DFT results

orthorhombic Nb3PbC [Cmcm, #63]
functional: MS1
calculated electronic band gap: 0.00 eV

orthorhombic Ni3Fe [Pmmn, #59], -1% biaxial strain in the (001) plane
functional: HSE06
calculated electronic band gap: 0.00 eV

NaPtO6I [P312]
functional: PBEsol
bulk modulus: 63 GPa

tetragonal mercury indium sulfide [I-4, #82]
functional: PBEsol+D3
remark: without LO-TO splitting
highest optical phonon frequency at Γ: 332 1/cm

monoclinic Fe2Pt3Pd7 [C2/m, #12], +5.4% shear strain between [010] and [100]
functional: EAM (force field)
E(ε) − E(0): 9.625 meV/atom
shearing stress (τ): 3.997 GPa

cubic Sc2Ni6B [Fm-3m, #225]
functional: LDA
electronic density of states near the Fermi level (within about 0.2 eV): 0.699 states/eV per atom

tetragonal FeRhPd2 [P4/mmm, #123]
functional: WC
remark: doubtful: it includes the strain energy of another functional's geometry
E_form: -0.03 eV atom⁻¹

rhombohedral silver arsenate [R3c, #161], -1% uniaxial strain along [11-20]
functional: MACE-MPA-0 (machine-learned potential)
average volume per atom: 15.5 A^3/atom
lab value: unstrained Ag3AsO4 (P-43n): volume 14.31 Å³/atom (diffraction)

trigonal HfV3Al2C2 [P3m1, #156]
functional: PET-OMAD-S (machine-learned potential)
bulk modulus: 156 GPa

tetragonal Cs2SnCl2At2 [I4/mmm, #139], at 1 GPa
functional: r²SCAN
average volume per atom: 41.6 A^3/atom

tetragonal Zr2CrAg [P4/mmm, #123], on the lattice of Zr2MoAg
functional: N12
electronic density of states near the Fermi level (within about 0.2 eV): 1.090 states/eV per atom
Fermi velocity averaged over the Fermi surface: 2.840 10⁵ m/s

tetragonal Pt4CoAl5 [P4/mmm, #123], on the lattice of Rh4CoAl5
functional: r²SCAN
bulk modulus: 275 GPa

orthorhombic InSnBi [Pnma, #62], +1% biaxial strain in the (010) plane
functional: revTPSS
electronic density of states near the Fermi level (within about 0.4 eV): 0.547 states/eV per atom

Ga8P7Sb [I-42m], +0.8% biaxial strain in the (001) plane
functional: PBEsol
average volume per atom: 21.2 A^3/atom

orthorhombic GdNi2Al5 [Immm, #71]
functional: MACE-MPA-0 (machine-learned potential)
E_form: -0.58 eV atom⁻¹

rhombohedral CaAl2 [R-3m, #166]
functional: LDA
remark: doubtful: it relaxed to a cell whose proportions differ from the given one's by over 8%
calculated electronic band gap: 0.00 eV

tetragonal Ba3Ni2O6 [I4/mmm, #139]
functional: HLE17
net spin moment: 0.18 Bohr magnetons per atom

tetragonal ordered IrGa0.2Al0.8 [P4/mmm, #123], +4.5% shear strain between [110] and [001]
functional: LDA
calculated electronic band gap: 0.00 eV

monoclinic Y3ScIn4O12 [Pm, #6]
functional: r2SCAN+D3(BJ)
harmonic average of the effective mass of holes over crystal directions: 1.343 m₀

monoclinic Na2Al2As3 [P21/c, #14]
functional: HSE06
lattice parameter along the a axis: 13.12 Å
lattice constant b: 6.723 Å
lattice parameter c: 14.47 Å
ρ: 3.379 g/cm3
mean distance to the closest neighbouring atom: 2.607 Å
∠(a, c) of the conventional cell: 90.36 °
lab value: a = 13.114, b = 6.71, c = 14.448 Å (diffraction structure determination, on the paper's own axes)

monoclinic BaYLiS3 [P21/m, #11]
functional: HSE06
E_form: -2.14 eV atom⁻¹

chalcopyrite silver indium telluride
functional: r²SCAN
lattice parameter along the a axis: 6.516 Å
lattice parameter c: 12.84 Å
ρ: 5.826 g/cm3
mean distance to the closest neighbouring atom: 2.801 Å
lab value: a = 6.42, c = 12.59 Å (chalcopyrite, 298 K), density 6.05 g/cm³ (chalcopyrite, 298 K)

triclinic C6H14Fe2N4O4S2 [P-1, #2]
functional: rVV10
remark: doubtful
harmonic average of the effective mass of holes over crystal directions: 4.433 m₀

monoclinic Ca2CrVO6 [C2/m, #12], on the lattice of Ca2CrTaO6
functional: PBEsol
max. atomic spin moment ms: 2.312 μ_B

tetragonal Sc5Ag4Cd [P4/mmm, #123]
functional: MS2
remark: doubtful: it includes the strain energy of another functional's geometry
E_form: -0.31 eV atom⁻¹

tetragonal Zn2ScPN4 [I-4, #82]
functional: PBEsol
average volume per atom: 11.3 A^3/atom

orthorhombic Ba3SnBr2 [Immm, #71]
functional: HSE06
remark: doubtful: it includes the strain energy of another functional's geometry
E_form: -1.58 eV atom⁻¹

La2PdZnP2O2 [P-4m2]
functional: TM
electronic density of states near the Fermi level (within about 0.2 eV): 0.447 states/eV per atom

triclinic C7H5Br2NO2 [P-1, #2], -3% uniaxial strain along [001], other dimensions held
functional: HSE06+D3(BJ)
calculated electronic band gap: 3.66 eV

orthorhombic Ti6Co5Ir [Immm, #71], -1% uniaxial strain along [010]
functional: PET-OMat-S (machine-learned potential)
E(ε) − E(0): 0.640 meV/atom
uniaxial stress (tension positive): -1.504 GPa

monoclinic Fe2V2O7 [C2/c, #15]
functional: r²SCAN
electronic density of states near the Fermi level (within about 0.4 eV): 0.375 states/eV per atom
near-EF spin polarization: -99.86 %
max. atomic spin moment ms: 3.641 μ_B

hexagonal TiAuAl [P63/mmc, #194], +1.5% biaxial strain in the (10-10) plane
functional: PBEsol
average volume per atom: 16.2 A^3/atom